## cesium hafnium chloride (space group Fm-3m), (111) surface plane, 6.0 Å film
DFT (PBEsol) results
surface energy γ: 0.1 J/m2

## Cu<sub>4</sub>SrAs<sub>2</sub> (space group R-3m), K-for-Sr substitution, 1 in 4
DFT (PBEsol) results
DOS near E<sub>F</sub> (about ±0.4 eV): 0.240 states/eV per atom

## WMo3Se4Te4 (space group P3m1), Br substituting for Te (site 1 of 4), 1 in 16
optB88-vdW results
calculated HOMO-LUMO energy gap ΔE<sub>HL</sub>: 0.000 eV

## InAlS3 (space group R3c), (11-20) surface, 9.5 Å film
DFT (PBE) results
ionization energy: 6.2 eV

## ilmenite-type ZnGeO3 (space group R-3), (11-20) surface, 5.0 Å film
DFT (PBE) results
E<sub>vac</sub> − E<sub>CBM</sub>: 5.1 eV

## 2H-MoTe2 (space group P63/mmc), sheet, 1 layer
HSE06@PBE results
E<sub>vac</sub> − E<sub>CBM</sub>: 3.3 eV
experimental value: MoTe2 (P63/mmc): electron affinity = 4.14 eV (film, 5.6 nm, UPS valence edge combined with the Tauc gap)

## Nb4As3P (space group Cm), Se substituting for P, 1 in 6
DFT (r2SCAN) results
substitution energy: 0.5 eV

## cubic CsO<sub>4</sub>Cl
HSE06@PBE results
calculated largest spacing between adjacent energy levels near the Fermi level: 7.180 eV
calculated HOMO-LUMO energy gap ΔE<sub>HL</sub>: 7.180 eV

## AgPtAu (space group C2/c)
optB88-vdW results
calculated band gap: 0.0 eV

## Ti<sub>2</sub>Tl<sub>2</sub>AsPSe<sub>10</sub> (space group Cm)
r2SCAN+rVV10 results
calculated direct gap E<sub>g</sub>,dir: 0.877 eV

## hafnium, (10-10) surface slab, about 11 Å thick, with Ta for the outermost Hf
DFT (PBEsol) results
DOS near E<sub>F</sub> (about ±0.2 eV): 1.459 states/eV per atom

## Y6InAlN8 (space group C2/m), C substituting for N (site 3 of 4), 12.5% C
DFT (r2SCAN) results
calculated largest spacing between adjacent energy levels near the Fermi level: 0.318 eV
calculated HOMO-LUMO energy gap ΔE<sub>HL</sub>: 0.000 eV

## cubic tantalum carbide
DFT (PBE) results
ΔE<sub>f</sub>: -0.6 eV/atom
experimental value: formation enthalpy = -35 kcal/mol (298 K)

## SnGe<sub>2</sub>Si<sub>9</sub> (space group Cm)
PET-OMat-S (machine-learned potential) results
atomic volume: 22 A^3/atom

## PbSe (space group Cmcm), sheet, 2 layers
rev-vdW-DF2 results
mean nearest-neighbour (NN) spacing: 2.835 Å
thickness between the outermost atoms: 8.842 Å
mean layer spacing: 6.000 Å

## TiTlCsF<sub>6</sub> (space group P3m1)
DFT (PBEsol) results
remark: doubtful: the cell and its end members may not have kept one structure
alloy formation enthalpy from the P-3m1 parent compounds Tl<sub>2</sub>TiF<sub>6</sub> and Cs<sub>2</sub>TiF<sub>6</sub>: 4.406 meV per atom

## hexagonal Gd2O3 (space group P-3m1), (0001) surface, 11.7 Å film
r2SCAN+rVV10 results
remark: doubtful: it includes the strain energy of another functional's geometry
surface energy γ: 1.1 J/m2

## Si<sub>8</sub>C<sub>5</sub>Ge<sub>3</sub> (space group P-4), N-for-C substitution (site 4 of 4), 1 in 10
TPSS results
remark: doubtful: it includes the strain energy of another functional's geometry
substitution energy: -0.1 eV

## ordered In<sub>0.4</sub>Ga<sub>0.2</sub>Al<sub>0.4</sub>P (space group R3m), Zn-for-In substitution (site 1 of 2), 1 in 8
DFT (PBEsol) results
a: 3.948 Å
c-axis lattice parameter: 48.79 Å
mean distance between the dopant and its 4 nearest neighbours: 2.345 Å
ΔV/V (per-atom volumes): -1.516 %

## LuLa<sub>2</sub>Cs<sub>3</sub>S<sub>6</sub> (space group C2/m)
PET-OMat-S (machine-learned potential) results
atomic volume: 31 A^3/atom

## ordered Ag<sub>5</sub>PS<sub>4</sub>I<sub>0.5</sub>Cl<sub>1.5</sub> (space group Cm)
PET-MAD-S 1.6 (machine-learned potential) results
Voigt–Reuss–Hill shear modulus: 9.82 GPa
isotropic Young's modulus in the Voigt–Reuss–Hill (VRH) scheme: 27.54 GPa
largest normal-mode wavenumber at the simulation cell's Brillouin-zone center: 507.7 cm^-1
alloy formation enthalpy from the Amm2 parent compounds Ag<sub>5</sub>PS<sub>4</sub>I<sub>2</sub> and Ag<sub>5</sub>PS<sub>4</sub>Cl<sub>2</sub>: -1.451 meV per atom
Poisson's ratio (Voigt–Reuss–Hill average): 0.402
polycrystalline longitudinal sound velocity: 3.429 km/s

## D019 SnNi<sub>3</sub>, (0001) surface plane, 6.3 Å film
DFT (PBEsol) results
remark: doubtful
DOS near E<sub>F</sub> (about ±0.2 eV): 1.059 states/eV per atom

## RbNaHI (space group P4mm), (110) surface, 6.1 Å film
DFT (PBE) results
film thickness (nucleus to nucleus): 3.640 Å
shortest interatomic distance: 2.132 Å

## BiLiBr<sub>4</sub> (space group C2/m)
PET-OMAD-S+D3(BJ) (machine-learned potential) results
atomic volume: 27 A^3/atom